Computed values

tetragonal Ag3SiTe4(001) in I-42m; the study of adsorption in HSE06+D4 (starting from r²SCAN+rVV10's structures); S adsorption energy (HSE06+D4): 0.44 eV
Zr2Ga3 in Fdd2; DFT (r2SCAN); mean atomic volume: 17.9 Å3/atom [experiment: volume = 17.85 Å³/atom (diffraction)]
tetragonal MoIn8As7S32 in I-4; hybrid DFT (HSE06); calculated band gap: 1.49 eV
InCr4S8 in F-43m; DFT (r2SCAN); ρ_calc: 3.77 g/cc; energy relative to competing phases: 20 meV/atom; cohesive energy (E_coh): 4.01 eV per atom; DOS at the Fermi level: 0.76 per eV per atom
trigonal Zn6Mg5(10-11) in P3m1; DFT (r2SCAN); surface formation energy: 0.88 J m⁻²
monoclinic SnCdAg2S4 in Pm; r²SCAN+rVV10; ρ_calc: 4.90 g/cc; energy relative to competing phases: 74 meV/atom; cohesive energy (E_coh): 3.30 eV per atom [experiment: SnCdAg2S4 (orthorhombic): density = 4.9521 g/cm³ (X-ray density)]
orthorhombic CoCu2LaBa2O7 in Pmmm; DFT (r2SCAN); ρ_calc: 6.54 g/cc; energy relative to competing phases: 26 meV/atom; cohesive energy (E_coh): 5.23 eV per atom; DOS at the Fermi level: 0.17 per eV per atom
α-AgVO3 in C2/c; r²SCAN+U; mean atomic volume: 14.4 Å3/atom [experiment: volume = 14.08 Å³/atom (diffraction)]
monoclinic ordered Ag5Sn0.125Si0.875O4 in Cm; r²SCANh; mean atomic volume: 14.3 Å3/atom
monoclinic In7Pt4La3(112) in C2/m; RPBE; Ead of H using RPBE: -0.20 eV
HgInGaS4 in I-4; hybrid DFT (HSE06); calculated minimum direct energy gap: 2.38 eV
monoclinic ZnCu2SiSe2S2 in C2, palladium atom occupying a copper lattice site; the study of a defect (r²SCAN, along one configuration coordinate); defect emission linewidth (FWHM) at T = 300 K: 0.25 eV; total Huang-Rhys (HR) factor of the defect centre: 7.7
orthorhombic ZnYRbTe3 in Cmcm; hybrid DFT (HSE06); calculated band gap: 2.17 eV
CoNi2Bi2S2 in C2/m; DFT (r2SCAN); E_surf for the lowest-energy termination of the most easily formed face: 0.22 J m⁻²; WF of the most easily formed facet in its most stable termination: 4.40 eV
monoclinic Ti7Zr5O24 in Pc, silver in an interstitial position; r²SCAN, against HSE06's band edges; donor energy level below the bottom of the conduction band: 0.64 eV; acceptor level above the VBM: 4.20 eV; trap depth of the deepest defect level, relative to the nearest band edge: 2.04 eV
monoclinic PdNa2F4 in P21/c; r²SCAN+rVV10; net magnetization: 0.00 μ_B/atom
tetragonal Pd3Mn2(110) in I4/mmm; DFT (r2SCAN); WF: 4.41 eV
MnP-type PdGe in Pnma, dilute Mo solute; DFT (r2SCAN); Mo solution enthalpy: 0.33 eV; enthalpy of dissolution per Mo atom at saturation: 0.65 eV; ΔV per Mo atom: 0.2 Å³
TiIrO4 in Cmmm; DFT (r2SCAN); equilibrium crystal shape (ECS) elongation: 1.14; equilibrium morphology flatness: 1.421; area fraction of the dominant facet family in the Wulff shape: 35 %; average surface energy γ_avg of the Wulff particle: 1.39 J m⁻²; energy of formation for a particle 5 nanometres in size: -1.942 eV per atom; sphericity Ψ of the equilibrium particle shape: 0.89
orthorhombic V2NbC(010) in Cmcm; RPA, on RPBE's structures; RPA adsorption energy of CO: -2.93 eV
MgTiTeO6 in P42nm; r²SCAN+U; net magnetization: 0.00 μ_B/atom
Ca2HgZnS4 in I-42m, (102) surface; DFT (r2SCAN); surface formation energy: 0.43 J m⁻²
BeGeSb2 in I-42d; r²SCAN+rVV10 (remark: without spin-orbit coupling); calculated band gap: 0.17 eV
tetragonal GaNaTe2 in I4/mcm; r²SCAN+rVV10; electron effective mass m*: 0.23 m_e
monoclinic In3ScS6 in Pm; r²SCAN+rVV10; bulk modulus B0: 40 GPa
monoclinic MnAgF5 in C2/c; DFT (r2SCAN); formation energy per atom: -2.26 eV per atom
CrTi2F9 in P-3m1; DFT (r2SCAN) (remark: the magnetic order is undecided); maximum local magnetic moment: 2.34 μB; Js: 0.07 T
Nb3AlC2 in P63/mmc; DFT (r2SCAN); lowest antisite pair formation energy: 3.25 eV
rhombohedral ordered Hg0.2Cd0.8Te in R3m, silver in an interstitial position; DFT (r2SCAN); relaxation volume of one Ag interstitial: 21.0 Å³; change in total magnetization of the cell upon insertion of one Ag atom: 0.00 μB
trigonal Mg5O6H2 in P-3m1; r²SCAN+U, scaled to measurement; r2SCAN+U-derived photon energy of Mn(II) emission: 1.70 eV
hexagonal ZnNiU(11-21) in P-62m; the study of a molecule's splitting in DFT (r²SCAN, on a path from the gas that only a learned potential relaxed) (remark: on the NiZn side of (11−21)); Ea(H2S(g) dissociative adsorption, r2SCAN): 0.00 eV
monoclinic CaMn(C3H2O4)2·4H2O in C2/c; r²SCAN+U+rVV10; mean atomic volume: 9.1 Å3/atom